At the r2SCAN level, Na2IrF6 (P-31m) (at 5 GPa) shows a volume of 12 Å³/atom. At the r2SCAN level, Al<sub>4</sub>Bi<sub>2</sub>SeS (I-4m2) shows a volume of 22 Å³/atom. At the MACE-MPA-0 (machine-learned potential) level, Fe3Cu5 (P2/m) (at 4 GPa) shows a volume of 12 Å³/atom. At the WC level, LiNbTe2 (P63/mmc) shows a volume of 23 Å³/atom. At the MACE-MPA-0 (machine-learned potential) level, HfTa<sub>2</sub>VC<sub>3</sub> (R3m) ((0001)-plane biaxial strain: -2%) shows a volume of 12 Å³/atom. At the PET-OMat-S (machine-learned potential) level, Mg3Cu3Bi4 (P-43m) shows a volume of 28 Å³/atom. According to r2SCAN, Ti3AlC2 (P63/mmc) (-3% biaxial strain in the (11-20) plane) has a volume of 12 Å³/atom. At the PBEsol level, MgZn<sub>6</sub>Se<sub>5</sub>Te<sub>2</sub> (R3m) shows a volume of 25 Å³/atom. At the r2SCAN+rVV10 level, SnReS<sub>4</sub> (C2/m) shows a volume of 21 Å³/atom. According to r2SCAN, In<sub>3</sub>Al<sub>2</sub>As<sub>4</sub>Sb (R3m) has a volume of 28 Å³/atom. At the CHGNet 0.3.0 (machine-learned potential) level, Rb<sub>2</sub>CoF<sub>6</sub> (Fm-3m) shows a volume of 18 Å³/atom. In experiments on it, the volume is 16.82 Å³/atom (diffraction). According to PET-OMat-S (machine-learned potential), In<sub>2</sub>AlB<sub>2</sub>N<sub>5</sub> (R3m) has a volume of 11 Å³/atom. At the PBEsol level, SrMoPO<sub>2</sub> (P4/mmm) (under 8 GPa) shows a volume of 15 Å³/atom. At the PET-MAD-S 1.6 (machine-learned potential) level, KBiSn<sub>2</sub>O<sub>6</sub> (R3) shows a volume of 14 Å³/atom. According to PBEsol, RuPt2NiAl4 (Cmmm) (+1% biaxial strain in the (010) plane) has a volume of 13 Å³/atom. According to r2SCAN, FePdS<sub>2</sub> (P-6m2) (remark: doubtful) has a volume of 16 Å³/atom. At the PBEsol level, TiMoCo6 (P-6m2) (-1% biaxial strain in the (0001) plane) shows a volume of 11 Å³/atom. At the PBEsol level, NiTi (P31m) (-2% [0001] uniaxial strain) shows a volume of 13 Å³/atom. Experimentally, unstrained NiTi (P21/m) has a volume of 13.68 Å³/atom (diffraction). According to PBEsol, HfZrTi2Pd4Cu4Zn4 (I-42m) has a volume of 14 Å³/atom. According to r2SCAN, Ga<sub>5</sub>As<sub>2</sub>Sb<sub>3</sub> (R3m) has a volume of 26 Å³/atom. According to r2SCAN+rVV10, Co<sub>2</sub>ClI<sub>5</sub> (Amm2) has a volume of 31 Å³/atom. At the rev-vdW-DF2 level, C3H3N7S3 (P-1) shows a volume of 13 Å³/atom. According to vdW-DF-C09, CdI2-type hafnium(IV) sulfide (-1% [0001] uniaxial strain) has a volume of 21 Å³/atom. According to PBEsol, SrAuSn2 (Cmcm) (-1% uniaxial strain along [100]) has a volume of 27 Å³/atom.